DFT results

## (11-20)-oriented NaBiS₂ surface (space group R-3m), 4.0 Å film
DFT (r2SCAN) results
calculated smallest valence-to-conduction band gap at the same k-point: 2.872 eV
expt.: NaBiS2 (alloy, Fm-3m): band gap = 1.4 eV (nanostructure, optical absorption)

## (110)-oriented AlN surface (space group F-43m), 10.8 Å film
revPBE results
calculated smallest valence-to-conduction band gap at the same k-point: 2.780 eV
expt.: AlN (F-43m): smallest direct gap = 5.93 eV (film, spectroscopic ellipsometry)

## (100)-oriented Cd₃SSeTe surface (space group Imm2), 4.4 Å film
DFT (PBE) results
calculated smallest valence-to-conduction band gap at the same k-point: 1.599 eV

## (100)-oriented Pb₂SnSe₂Te surface (space group Imm2), 6.5 Å film
hybrid DFT (HSE06) results
remark: doubtful: the step to a band edge, which was taken from another method's bands, may not hold here
calculated smallest valence-to-conduction band gap at the same k-point: 0.234 eV

## (001)-oriented rock-salt ScN surface, 9.0 Å film
DFT (PBE) results
remark: doubtful: the gap is so narrow that the bands may be crossed or inverted
calculated smallest valence-to-conduction band gap at the same k-point: 0.077 eV
expt.: bulk ScN (rock-salt, Fm-3m): smallest direct gap = 2.1 eV

## (100)-oriented NaLaCd₄P₄ surface (space group P2/m), 7.0 Å film
HSE06@PBE results
calculated smallest valence-to-conduction band gap at the same k-point: 1.686 eV

## C (space group Fd-3m), (110) surface, 6.3 Å film, hydrogen-capped
SCC-DFTB+LJ (tight binding) results
calculated smallest valence-to-conduction band gap at the same k-point: 7.664 eV
expt.: bulk C (diamond, Fd-3m): smallest direct gap = 7.3 eV (Γ25'v to Γ15c)

## (100)-oriented GaAl₂N₃ surface (space group Cmc2₁), 4.7 Å film
HSE06@PBE results
calculated smallest valence-to-conduction band gap at the same k-point: 3.044 eV
expt.: GaAl2N3 (alloy, P63mc): band gap = 4.87 eV (film, optical transmittance and reflectance)

## Ga₂Al₃P₃As₂ (space group Imm2)
PW91 results
calculated smallest valence-to-conduction band gap at the same k-point: 1.644 eV

## (11-20)-oriented InGaS₃ surface (space group R3c), 6.4 Å film
PBE0@PBE results
calculated smallest valence-to-conduction band gap at the same k-point: 2.785 eV
expt.: bulk InGaS3 (P61): band gap = 2.73 eV (imaging spectroscopic ellipsometry)

## (001)-oriented B1 YN surface, 7.4 Å film
HSE06@PBE results
calculated smallest valence-to-conduction band gap at the same k-point: 1.475 eV
expt.: bulk YN (Fm-3m): smallest direct gap = 1.45 eV (powder, optical absorption edge)

## (10-10)-oriented PbSi₅C₆ surface (space group P31m), 9.6 Å film
HSE06@PBE results
calculated smallest valence-to-conduction band gap at the same k-point: 2.755 eV

## (11-20)-oriented Pb₂SnS₂Se surface (space group P3m1), 6.4 Å film
HSEsol results
calculated smallest valence-to-conduction band gap at the same k-point: 1.121 eV

## Zn4SSe2Te (space group P3m1)
HSE06@PBE results
calculated smallest valence-to-conduction band gap at the same k-point: 1.265 eV

## Ga2SeS (space group C2/m), sheet, 2 layers
rev-vdW-DF2 results
calculated smallest valence-to-conduction band gap at the same k-point: 1.607 eV

## (100)-oriented CsNa₂BO₃ surface (space group Pmmn), 8.8 Å film
PBE+D3(BJ) results
calculated smallest valence-to-conduction band gap at the same k-point: 1.747 eV

## (11-20)-oriented SrCd₂PSb surface (space group P3m1), 6.8 Å film
vdW-DF-cx results
calculated smallest valence-to-conduction band gap at the same k-point: 0.482 eV

## Hf4TiSnS12 (space group P-1), sheet, 2 layers
hybrid DFT (HSE06) results
calculated smallest valence-to-conduction band gap at the same k-point: 1.371 eV

## (100)-oriented In₂AlN₃ surface (space group Cmc2₁), 10.2 Å film
DFT (PBEsol) results
calculated smallest valence-to-conduction band gap at the same k-point: 0.878 eV

## LiMgN (space group Pnma), (001) surface, 10.0 Å film
HSE06@PBE results
calculated smallest valence-to-conduction band gap at the same k-point: 1.463 eV
expt.: bulk LiMgN (alloy, Fm-3m): band gap = 3.3 eV

## 2H-CuGaO2 (space group P63/mmc), (11-20) surface, 4.5 Å film
DFT (PBE) results
calculated smallest valence-to-conduction band gap at the same k-point: 0.597 eV
expt.: CuGaO2 (Pna21): optical gap = 1.47 eV (at an unstated temperature, by diffuse reflectance, on a powder)

## (110)-oriented ordered Sc₀.₅Al₀.₅N surface (space group P4/mmm), 17.2 Å film
PBE0 results
calculated smallest valence-to-conduction band gap at the same k-point: 2.893 eV

## (11-20)-oriented CsBiF₆ surface (space group R-3), 12.0 Å film
DFT (PBEsol) results
calculated smallest valence-to-conduction band gap at the same k-point: 3.264 eV

## KF (space group Fm-3m)
PBE0@PBE results
calculated smallest valence-to-conduction band gap at the same k-point: 8.843 eV
expt.: band gap = 11.0 eV (rock-salt, approximate)

## YScO3 (space group P21/m), (010) surface, 5.6 Å film
hybrid DFT (HSE06) results
calculated smallest valence-to-conduction band gap at the same k-point: 4.386 eV

## (010)-oriented Mg₂CdZnO₄ surface (space group Amm2), 8.0 Å film
PBE+D3 results
remark: doubtful: the gap is so narrow that the bands may be crossed or inverted
calculated smallest valence-to-conduction band gap at the same k-point: 0.042 eV

## (11-20)-oriented SiC surface (space group R-3m), 10.8 Å film
hybrid DFT (HSE06) results
remark: doubtful: the step to a band edge, which was taken from another method's bands, may not hold here
calculated smallest valence-to-conduction band gap at the same k-point: 0.177 eV
expt.: bulk SiC (3C, F-43m): smallest direct gap = 6.0 eV (298 K)

## ordered GeS₀.₅Se₀.₅ (space group Pmc2₁), freestanding sheet, 4 layers
HSE06@PBE results
calculated smallest valence-to-conduction band gap at the same k-point: 1.357 eV
expt.: bulk GeS0.5Se0.5 (alloy, Pnma): smallest direct gap = 1.38 eV (polarised absorption and photoreflectance)

## Sn₂GeSe₆ (space group C2/m), freestanding sheet, 1 layer
DFT (r2SCAN) results
calculated smallest valence-to-conduction band gap at the same k-point: 0.675 eV

## (11-20)-oriented B₂NP surface (space group R3m), 8.7 Å film
LAK results
calculated smallest valence-to-conduction band gap at the same k-point: 1.489 eV

## (110)-oriented rock-salt PbSe surface (space group Fm-3m), 8.8 Å film
hybrid DFT (HSE06) results
calculated smallest valence-to-conduction band gap at the same k-point: 1.794 eV
expt.: bulk PbSe (rocksalt, Fm-3m): smallest direct gap = 0.29 eV (300 K)

## Sb₂SSeTe (space group Pm), freestanding sheet, 1 layer
PBEsol+D3(BJ) results
calculated smallest valence-to-conduction band gap at the same k-point: 0.953 eV